Simulation summary

r²SCAN gives monoclinic yttrium chromium carbide Y₂Cr₂C₃ (space group C2/m, #12) a n(Y 4d) per atom summed over filled states of 2.0, a n(Cr 3d) per atom summed over filled states of 5.0, a centroid of the occupied Cr 3d PDOS (EF = 0) of -2.76 eV, a n(C 2p) per atom summed over filled states of 3.2 and a centroid of the occupied C 2p PDOS (EF = 0) of -3.59 eV.
r²SCAN gives recoil-free γ-ray resonance absorption by iridium-193 in orthorhombic yttrium iridium boride Y₂IrB₁₀ (space group Pbam, #55) an iridium isomer shift referenced to metallic iridium of 0.71 mm/s.
r²SCAN predicts that orthorhombic DyNiGa₄ intermetallic (space group Cmcm, #63) has a NN Ni–Ga separation of 2.32 Å, a smallest gallium–gallium separation d_min of 2.58 Å and a NN Dy–Ga separation of 2.88 Å.
r²SCAN predicts that YSc2Au (space group Immm) has a shear modulus G of 40.0 GPa, an elastic modulus of 100 GPa, a transverse contraction ratio of 0.25, a volumetric mass density of 6.47 g cm⁻³, a hydrostatic bulk modulus of 66.1 GPa and a universal elastic anisotropy index of 0.21.
r²SCAN predicts that tetragonal Zr₅Mn₄In intermetallic (space group P4/mmm, #123) has a n(In 5p) per atom summed over filled states of 2.3 and a centroid of the occupied In 5p PDOS (EF = 0) of -2.74 eV.
r²SCAN predicts that osarsite (OsAsS) (space group P2₁/c, #14) has a NN Os–S separation of 2.32 Å and a NN As–S separation of 2.41 Å.
r²SCAN gives cubic Laves phase Ir₂Ho a volume of 18 Å3/atom. In experiments on it, the volume is 17.51 Å³/atom (diffraction).
r2SCAN+rVV10 gives orthorhombic ordered Rb₀.₅Na₂.₅P (space group Immm, #71) a NN Na–P separation of 2.74 Å and a NN Rb–Na separation of 3.72 Å.